Calculated properties

rhombohedral SnZnCl$_{6}$ (space group R$\bar{3}$), (0001)-plane biaxial strain: -1.5% / PET-OMat-S (machine-learned potential) / mean atomic volume: 24.0 Å3/atom
BaCaTaNbO6 (space group F-43m), +2% uniaxial strain along [001] / HISS+SOC / mean atomic volume: 13.2 Å3/atom
Co2TiSi2 (space group I4/mmm) / DFT-LDA / mean atomic volume: 12.2 Å3/atom
cubic InZr$_{3}$N (space group Pm$\bar{3}$m), ε_[001] = -2%, uniaxial / BEEF-vdW / mean atomic volume: 18.6 Å3/atom
tetragonal F (elemental fluorine) (space group I4/mmm) / vdW-DF3-opt1 / mean atomic volume: 10.5 Å3/atom
NiN4H6O4 (space group C2/m), at 6 GPa / r2SCAN+rVV10 / mean atomic volume: 7.3 Å3/atom
Sc4AlC2Pb (space group P-6m2) / r2SCAN meta-GGA / mean atomic volume: 18.2 Å3/atom
rhombohedral V$_{4}$HfCN$_{4}$ (space group R3m) / MACE-MPA-0 (machine-learned potential) / mean atomic volume: 9.4 Å3/atom
monoclinic C$_{14}$H$_{24}$Ge$_{2}$ (space group C2/m), at 1 gigapascals / rVV10 (remark: doubtful: the cell isn't fully relaxed) / mean atomic volume: 9.1 Å3/atom
trigonal Al$_{10}$WNb (space group P312) / r2SCAN meta-GGA / mean atomic volume: 15.5 Å3/atom
hexagonal WO$_{3}$ (tungstia) (space group P6/mmm) / r2SCAN meta-GGA / mean atomic volume: 10.7 Å3/atom [expt.: WO3 (P21/c): volume 13.22 Å³/atom (diffraction)]
monoclinic Ga$_{4}$Ca$_{3}$Si$_{2}$ (space group C2/m), ε_[100] = +1%, uniaxial / DFT (PBEsol) / mean atomic volume: 21.5 Å3/atom
monoclinic Nb$_{4}$ZrN$_{5}$ (space group C2/m) / r2SCAN meta-GGA / mean atomic volume: 11.1 Å3/atom
tetragonal AuPd$_{4}$Ba$_{2}$P$_{3}$ (space group P$\bar{4}$m2) / AM05 / mean atomic volume: 19.2 Å3/atom
triclinic C$_{2}$Cl$_{16}$Si$_{6}$ (space group P$\bar{1}$), at 3 gigapascals / rVV10 / mean atomic volume: 21.3 Å3/atom
orthorhombic Nb$_{11}$Ta (space group Immm), (010)-plane biaxial strain: -1% / DFT (PBEsol) / mean atomic volume: 17.4 Å3/atom
triclinic C$_{8}$H$_{6}$F$_{3}$NO (space group P$\bar{1}$), at 1.5 gigapascals / PET-OMat-S+D3(BJ) (machine-learned potential) / mean atomic volume: 9.0 Å3/atom [expt.: C8H6F3NO (P-1) at ambient pressure: volume 10.30 Å³/atom (150 K, diffraction)]
monoclinic ordered TaMo$_{0.5}$W$_{0.5}$SiC$_{3}$ (space group Cm) / r2SCAN meta-GGA / mean atomic volume: 12.4 Å3/atom
monoclinic ordered Cs$_{0.5}$Rb$_{0.5}$Ag$_{3}$Te$_{2}$ (space group C2/m), ε_[001] = -0.8%, uniaxial / r2SCAN meta-GGA / mean atomic volume: 37.9 Å3/atom
Ca2Ag2Ni7Au (space group Pm) / r2SCAN+rVV10 / mean atomic volume: 14.3 Å3/atom
MnBiO3 (space group Pm-3m) / PET-OMat-S (machine-learned potential) / mean atomic volume: 12.1 Å3/atom
In5N2P2Sb (space group R3m) / BEEF-vdW / mean atomic volume: 24.1 Å3/atom
tetragonal RhZnTi$_{4}$ (space group P4/nmm), at 4 gigapascals / r2SCAN meta-GGA / mean atomic volume: 15.3 Å3/atom
orthorhombic InCuNiPd (space group Pmmm) / HSE06 hybrid DFT / mean atomic volume: 14.3 Å3/atom